When MoCr2O9 in Cmmm is calculated with PET-MAD-S 1.6 (machine-learned potential), the K0 is 174 GPa. When ordered Mg0.25Zn0.75O in Amm2 is calculated with PBE+D3(BJ), the theoretical Eg is 1.27 eV. In experiments on Mg0.25Zn0.75O (alloy, P63mc), the band gap is 3.83 eV (film, optical absorption). When Ag-site Hg (Hg_Ag) in rocksalt AgCl (12.5% Hg) is calculated with GGA-PBE, the a-axis lattice constant is 5.663 Å, the mean dopant–neighbour distance over the 6 closest atoms is 2.965 Å and the ΔV/V (per-atom volumes) is 3.102 %. We ran PET-OMat-S (machine-learned potential) on the (0001) surface of MnCo2 in P-3m1 (5.9 Å film) and found that its surface energy γ is 2.17 J/m². We ran r2SCAN+D3(BJ) on a neutral vacancy on the Ba sublattice (V_Ba) in Ba2N in R-3m (36-atom cell) and found that its average DOS within approximately ±0.4 eV of the Fermi level is 0.388 states/eV per atom. We ran PET-OMat-S (machine-learned potential) on CdGeSn4S3Se3 in P2/m (remark: doubtful: the cell and its end members may not have kept one structure) and found that its mixing energy relative to Cd2Sn4S3Se3 and Ge2Sn4S3Se3 in the P2/m structure is 2.444 meV/atom. When MoVTaTiSi8 in Pmm2 is calculated with GGA-PBE (remark: doubtful: the cell and its end members may not have kept one structure), the mixing energy relative to TiTa2MoSi8 and TiV2MoSi8 in the Pmm2 structure is 2.106 meV/atom. We ran GGA-PBEsol on VBiO4 in P4/nbm and found that its stiffness matrix element C33 is 226.9 GPa, its stiffness matrix element C44 is 54.88 GPa, its Poisson's ratio (Hill) is 0.341, its polycrystalline longitudinal sound velocity is 5.252 km/s, its transverse wave speed cT in a polycrystalline solid is 2.582 km/s and its Debye characteristic temperature from elastic data is 372.2 K.